Calculated properties

| Crystal | Space group | Case | experiment | Functional | Remark | net spin moment [μB/atom] |
|---|---|---|---|---|---|---|
| Ba2FeNbO6 | P4/mmm | P4/mmm order with 67% unlike pairs | - | DFT-PBEsol | - | 0.43 |
| manganese vanadium oxide (Mn₂V₃O₈) | P6₃mc, #186 | - | - | PBE+U | - | 1.00 |
| Sr2RuSnO6 | P4/mbm | - | - | LAK | - | 0.20 |
| CdMnTe2 | R3m | - | - | DFT (r2SCAN) | not the ground state | 1.25 |
| intermetallic Fe₇W | Im3̄m, #229 | +2.25% shear deformation between [110] and [001] | - | WC | - | 1.71 |
| titanium yttrium aluminum oxide (TiYAl₂O₆) | Imm2, #44 | - | - | AM05 | - | 0.10 |
| L12 Pd₃Fe | - | - | saturation moment per atom = 1.1 μB (magnetic induction) | DFT (r2SCAN) | - | 1.12 |
| C14 TaMn₂ | - | (101̄0)-plane biaxial strain: -3% | - | DFT-PBEsol | doubtful | 0.00 |
| CuBr2 | P-3m1 | - | - | hybrid DFT (HSE06) | - | 0.33 |
| Mn2SeTe | P2/m | +1.5% uniaxial strain along [001] | - | rSCAN | - | 0.00 |
| intermetallic TaVCo₄ | F4̄3m, #216 | fixed TaNbCo₄ cell | - | DFT-PBEsol | doubtful | 0.27 |
| MnCu4Zn | P63mc | - | - | DFT-PBE | - | 0.64 |